Simulation summary

Experiment gives BP (F-43m) a smallest direct gap of 4.25 eV (film, photo- and electroreflectance). We ran BLYP on wurtzite BP and found that its calculated smallest direct gap is 2.940 eV.
When PbBi2Ca (space group #123) is calculated with DFT-r2SCAN, the lattice constant a is 5.148 Å, the lattice constant c is 4.632 Å, the density is 8.998 g/cm³, the mean distance to the nearest neighbour is 3.463 Å, the shortest distance from Bi to its first shell of neighbours is 3.463 Å and the longest distance from Bi to its first shell of neighbours is 3.640 Å.
We ran DFT-PBE on RbCsI8 (space group #7) (+2% equibiaxial strain in (001), other strain components zero) and found that its mean distance to the nearest neighbour is 3.107 Å, its shortest distance from I to its first shell of neighbours is 2.833 Å and its longest distance from I to its first shell of neighbours is 3.274 Å.
We ran DFT-PBEsol on InB2N3 (space group P3m1) and found that its density is 5.706 g/cm³, its mean distance to the nearest neighbour is 1.623 Å, its lattice constant a is 2.847 Å, its lattice constant c is 14.80 Å and its mean distance from the In site to its 4 nearest neighbours is 2.059 Å.
When GaAlAs2 (space group P3m1) (+1% biaxial strain in the (0001) plane) is calculated with SevenNet-0+D3(BJ) (machine-learned potential), the energy relative to the unstrained cell is 1.881 meV/atom and the mean in-plane stress, positive in tension is 1.298 GPa.
We ran PET-OMat-S (machine-learned potential) on CoAl3 (space group #221) and found that its longitudinal speed of sound in a polycrystal is 7.093 km/s, its transverse speed of sound in a polycrystal is 3.806 km/s and its elastic Debye temperature is 530.4 K.
When FeKTe2 (space group #15) is calculated with MS2, the magnetic moment is 0.00 μB per atom.
We ran DFT-PBE on V2O5 (space group I4/mmm) (at 2.5 GPa) and found that its density of states within about 0.2 eV of the Fermi level is 0.301 states/eV per atom.
We ran DFT-PBEsol on RuTiPb2O6 (space group #87) (uniaxially strained by +0.8% along [001]) and found that its density of states within about 0.2 eV of the Fermi level is 0.311 states/eV per atom, its spin polarisation near the Fermi level is -54.52 %, its largest spin moment on one atom is 1.314 μB, its energy relative to the unstrained cell is 0.419 meV/atom and its uniaxial stress, positive in tension is 1.685 GPa.
In the lab, unstrained NaTaO3 (orthorhombic perovskite, Pnma) shows a band gap of 4.0 eV. We ran DFT-PBE on cubic NaTaO3 (space group Pm-3m) (+3% uniaxial strain along [001]) and found that its calculated band gap is 2.20 eV.
When FeS (space group #129) is calculated with DFT (LDA), the lowest optical phonon at the zone centre (negative if imaginary) is 258.0 cm⁻¹.
We ran DFT-PBEsol on w-BN (space group #186) (+1.12% shear, axes [1-100] and [11-20]) and found that its mean distance to the nearest neighbour is 1.555 Å, its shortest distance from N to its first shell of neighbours is 1.555 Å and its longest distance from N to its first shell of neighbours is 1.575 Å.
We ran PBE+D3(BJ) on Ga2Ag2Se3Te (space group #156) (remark: without LO-TO splitting) and found that its highest zone-center phonon is 254 cm⁻¹.
Measurements on unstrained LaAlO3 (R-3c) find a band gap of 5.6 eV (single crystal, optical measurement). When cubic LaAlO3 (space group Pm-3m) (+1.6% biaxial strain in the (001) plane, other dimensions held) is calculated with HSE06@PBE, the calculated band gap is 5.00 eV.
When half-Heusler PtHfGe is calculated with B3LYP, the calculated smallest direct gap is 2.076 eV.
Experiment gives Ni3Mn (Pm-3m) a volume of 11.60 Å³/atom (diffraction). We ran DFT-PBEsol on L12 Ni3Mn and found that its volume is 10.8 Å³ per atom.
In the lab, Tc (P63/mmc) shows a volume of 14.30 Å³/atom (diffraction). We ran DFT-PBE on Tc (space group Im-3m) and found that its volume is 14.6 Å³ per atom.
When SnPb2S2Se (space group #107) is calculated with optB88-vdW (remark: doubtful: it includes the strain energy of another functional's geometry), the formation energy is -0.60 eV per atom.
We ran GFN1-xTB (tight binding) on GeSi5N8 (space group #6) ((010) plane strained biaxially by +1.6%) and found that its hole mass (harmonic mean over directions) is 1.940 m_e, its energy relative to the unstrained cell is 6.980 meV/atom and its mean in-plane stress, positive in tension is 5.926 GPa.
We ran PET-OMat-S (machine-learned potential) on Ni2InSb (space group Immm) (at 2 GPa) and found that its volume is 16.0 Å³ per atom.
We ran DFT-PBE on W2TeO9 (space group #65) (+4.5% shear, axes [100] and [001]) (remark: doubtful) and found that its hole mass (harmonic mean over directions) is 1.698 m_e.
We ran DFT (LDA) on NiClI (space group #160) and found that its bulk modulus is 35 GPa.
When CrNb3Ti2N6 (space group #156) (uniaxially strained by -1% along [11-20]) is calculated with WC, the density of states within about 0.4 eV of the Fermi level is 0.413 states/eV per atom, the spin polarisation near the Fermi level is -1.56 % and the largest spin moment on one atom is 2.176 μB.
We ran DFT-PBE on spinel Rh2CoO4 (at p = 4 GPa) and found that its calculated band gap is 0.42 eV.